{"compound": "HfWSe2Te2", "space_group": "P3m1", "system": "on the lattice of VWSe2Te2", "method": "LDA", "density of states within about 0.2 eV of the Fermi level [states/eV per atom]": 0.415}
{"compound": "antiperovskite Sr3SnO", "space_group": "Pm-3m", "method": "PET-OMAD-S (machine-learned potential)", "lowest optical phonon at the zone centre (negative if imaginary) [cm⁻¹]": 84.13}
{"compound": "cubic inverse perovskite Ca3GeO", "system": "+1.5% uniaxial strain parallel to [001]", "experimental value": "Ca3GeO (Imma): optical gap = 0.8 eV (from a Tauc plot for a direct gap, at room temperature, by diffuse reflectance, on a pressed powder)", "method": "SCAN0", "calculated band gap [eV]": 1.28}
{"compound": "HfSnGe2O8", "space_group": "Cmm2", "method": "GGA-PBEsol", "lowest optical phonon at the zone centre (negative if imaginary) [cm⁻¹]": 84.89, "mean electronic relative permittivity": 4.698, "mean lattice thermal conductivity at 300 K [W/(m K)]": 12.85, "mean lattice thermal conductivity at 300 K with a single isotope of each element [W/(m K)]": 13.06, "long-wavelength refractive index (mean over directions)": 2.167}
{"compound": "AlBN2", "space_group": "P-4m2", "method": "r²SCAN", "volume [Å³/atom]": 8.1}
{"compound": "GaPS2TeSe", "space_group": "P1", "method": "GGA-PBEsol", "transverse speed of sound in a polycrystal [km/s]": 1.833, "elastic Debye temperature [K]": 205.8}
{"compound": "CaAl2Te4", "space_group": "I422", "method": "GGA-PBEsol", "lowest optical phonon at the zone centre (negative if imaginary) [cm⁻¹]": 48.60}
{"compound": "half-Heusler NbIrGe", "space_group": "F-43m", "system": "+3% uniaxial strain parallel to [111]", "method": "WC", "calculated smallest direct gap [eV]": 0.992}